Simulation summary

According to MS-B86bl, tetragonal Pt3Mo2Mg (P4/mmm) has a volume of 15 Å^3/atom.
According to GGA-PBEsol, tetragonal B5N4Sb (I-4) has a volume of 8 Å^3/atom.
According to r²SCAN+SOC, rhombohedral ordered ZnS0.8Te0.2 (R3m) (at a pressure of 4.5 GPa) has a volume of 20 Å^3/atom.
According to r2SCAN meta-GGA, monoclinic AgRbSb2S4 (C2) has a volume of 31 Å^3/atom.
According to r2SCAN meta-GGA, monoclinic AlInPSb (Pm) has a volume of 27 Å^3/atom.
At the GGA-PBEsol level, LiAlSiSe4 (I-4) shows a volume of 23 Å^3/atom.
At the HSE06 hybrid DFT level, orthorhombic Al3PAsSb (C222) shows a volume of 24 Å^3/atom.
At the GGA-PBEsol level, orthorhombic ordered Hf0.5Ti0.5Ge2 (Amm2) (biaxially strained by +2.4% in the (001) plane) shows a volume of 17 Å^3/atom.
According to GAM, IrSiS (P21/c) has a volume of 16 Å^3/atom.
According to SevenNet-l3i5+D3(BJ) (machine-learned potential), monoclinic RbCsP2F8 (C2) has a volume of 20 Å^3/atom.
According to GGA-PBEsol, orthorhombic tridymite (silicon(IV) oxide) (C222_1) (biaxially strained by -1% in the (100) plane) has a volume of 15 Å^3/atom. In the lab, unstrained SiO2 (C2221) shows a volume of 15.08 Å³/atom (diffraction).
According to MS0, tetragonal Ru2HfSi2 (I4/mmm) has a volume of 15 Å^3/atom.
According to PET-OMat-S (machine-learned potential), tetragonal Cr2La2O3Se2 (I4/mmm) (remark: not the ground state) has a volume of 18 Å^3/atom.
At the SCAN+rVV10 level, tetragonal ZnCdTl2F6 (P4/mmm) (at a pressure of 2 GPa) shows a volume of 15 Å^3/atom.
At the r2SCAN meta-GGA level, In2Ga2AlAs2Sb3 (Cm) shows a volume of 29 Å^3/atom.
According to HSE06 hybrid DFT, LaMnAsO6 (P312) has a volume of 12 Å^3/atom.
According to GGA-PBEsol, TiWVC3 (P3m1) (+1% biaxial strain in the (10-10) plane) has a volume of 10 Å^3/atom.
According to HSE06 hybrid DFT, orthorhombic LuLaSe3 (Pnma) has a volume of 28 Å^3/atom.
According to HISS, RhAl5 (P-62m) has a volume of 15 Å^3/atom.
According to rev-vdW-DF2, tetragonal ZnSrSi3 (I4mm) has a volume of 19 Å^3/atom.
At the GGA-PBEsol level, V2TaC2 (C2/c) shows a volume of 11 Å^3/atom.
According to GGA-PBEsol, Cu3Co (R-3m) has a volume of 11 Å^3/atom.
At the r²SCAN+D3(BJ)-ATM level, rhombohedral Tl6Si5 (R-3c) shows a volume of 25 Å^3/atom.
According to HISS+SOC, TaPd2Al (P4/mmm) (+1% biaxial strain in the (001) plane) has a volume of 15 Å^3/atom.